Calculated properties

| Compound | Symmetry | Case | experiment | Functional | Remark | Result |
|---|---|---|---|---|---|---|
| barium tungsten iron phosphide BaWFeP2 | No. 119 | (100) surface, slab thickness = 5.8 Å | - | PBEsol | - | vacuum work function 3.54 eV |
| Fe-Pt-Pd compound Fe4Pt3Pd2 | No. 12 | (001) surface, slab thickness = 15.3 Å | - | PBEsol+DMFT | - | calculated band gap 0.00 eV |
| Pb4Hf2Ti2SeO11 | No. 1 | two solute atoms near each other | - | r2SCAN+rVV10 | doubtful: it includes the strain energy of another functional's geometry | pair association energy (negative favors association) -1.346 eV |
| Ti3Al | P63/mmc | Sb substituting for Ti, 1 in 18 | - | r2SCAN+rVV10 | - | ΔE_sub -0.21 eV |
| alpha-Si3N4 | P31c | Te substituting for Si (site 2 of 2), 1 in 12 | undoped Si3N4 (P31c): optical gap 5.6 eV (powder, diffuse reflectance edge) | r2SCAN+D3(BJ)-ATM | - | calculated width of the largest electronic gap close to EF 2.498 eV; calculated E_LUMO − E_HOMO 2.498 eV |
| Nb-Ta-Al-Mo compound Nb4TaAlMo2 | No. 123 | - | - | r²SCAN | - | atomic volume 17.1 A^3/atom |
| zinc gallium selenide Zn3Ga2Se6 | No. 146 | neutral V_Ga (site 2 of 2), 44-atom supercell, referenced to the pure elements | - | r²SCAN | - | E_f 4.63 eV |
| BaCoS2O8 | No. 12 | - | - | PET-OMat-S (machine-learned potential) | - | atomic volume 14.6 A^3/atom |